DFT results

tetragonal perovskite TiBaO3, +2% biaxial strain in the (001) plane by PBE -> volume 14 Å³/atom; vs expt.: unstrained TiBaO3 (P4mm): volume = 12.86 Å³/atom (diffraction)
ordered Mg0.5Zn0.5O (R3m, no. 160) by LDA -> volume 12 Å³/atom
WCrRuB2 (Pnnm) by PBE -> volume 10 Å³/atom
C54 TiSi2 (Fddd), -3% uniaxial strain along [001] by PET-OMAD-S (machine-learned potential) -> volume 14 Å³/atom; vs expt.: unstrained TiSi2 (Fddd): volume = 14.14 Å³/atom (diffraction)